First-principles data

tetragonal Y3H5Se (space group P4/nmm, tetragonal) by r2SCAN+rVV10 → formation energy from the elements -1.07 eV/atom
orthorhombic La3BiO4I4 (space group Pmm2, orthorhombic) by HSE06 → theoretical E_gap 3.85 eV
CuGaSe2 doped to 10^17.2 cm⁻³ with lithium and prepared at a growth temperature of 915 °C, a copper share of 1 and an anion share of 1 by VASP (PBEsol with hybrid band edges) (remark: a lower limit) → log₁₀ solid solubility (cm⁻³) 21.50
Heusler Rh2MnGe (space group Fm-3m) by r2SCAN → maximum magnetic moment on an individual atom 3.87 Bohr magnetons, saturation magnetisation μ_0M_s 1.06 T, Fermi-level spin polarization magnitude 83 %, magnetic energy difference ΔE = E_other − EFM (lowest-energy other order) 150 meV per magnetic atom [expt.: saturation moment per atom 1.155 μB (saturation magnetisation)]
Be (space group P63/mmc) by r2SCAN → formation energy from the elements 0.00 eV/atom
orthorhombic SrPtAl2 (space group Cmcm, orthorhombic) by r2SCAN → formation energy from the elements -0.89 eV/atom
(10-11) hexagonal LuIr3B2 surface (space group P6/mmm, hexagonal) by r2SCAN → γ_surf 2.05 J/m2
hexagonal Ti3Rh2In3 (space group P-62m, hexagonal) by r2SCAN+rVV10 → density ρ 8.28 g/cm^3, energy relative to competing phases -21 meV/atom, energy of cohesion 4.85 eV/atom, density of states at the Fermi level 0.40 per eV per atom